Simulation summary

a model fitted to full electron-phonon transport (PBEsol, on bands fitted to HSE06's, with spin-orbit coupling) predicts that K2ZnPb (#63) (carriers: electrons) has a peak directionally averaged thermoelectric power factor for electrons, predicted by a model fit to full matrix elements of 10 μW/(cm K²).
PBEsol, Reuss's bound at 300 K predicts that thiospinel CuIr2S4 has a PBEsol-calculated K_Reuss at 300 K of 123.6 GPa.
DFT-r2SCAN gives Th3PtCd5 (P-6) an average volume per atom of 25 Å³/atom.
r2SCAN+rVV10 gives RbCdSb (#187) a density ρ of 4.80 g cm⁻³, a formation energy ΔEcp relative to the most competing phases of 27 meV per atom and an E_coh per atom of 2.13 eV per atom.
DFT-HSE06 predicts that K2Cd2O3 (#14) has an average volume per atom of 18 Å³/atom. When it is measured, the volume is 18.24 Å³/atom (diffraction).
r2SCAN, for the best-conducting or the mean polarisation predicts that Ra3BaPt2 (#160) (wavelength: 633, thickness: 10) (remark: above a zero of ε1 at 2.17 eV that is too damped to count) has a first plasmon energy Ep (best-conducting or mean polarisation) of 6.32 eV.
PBEsol with the coupling to phonons predicts that Mg3PbO (#221) has a Sommerfeld coefficient of 1.59 mJ/(mol K²).
DFT-r2SCAN predicts that RhSn2 (#140) has a charge-current spin polarization Pj (majority spin positive) of 0.0 %, a smallest principal value of the plasma frequency tensor of 4.26 eV, a largest principal plasma frequency of 5.35 eV, a bulk resistivity times mean free path, ρ0λ of 15.4 10⁻¹⁶ Ω m², a ρλ along the best axis of 14.0 10⁻¹⁶ Ω m² and a ρλ figure of merit along the least favorable axis of 19.5 10⁻¹⁶ Ω m².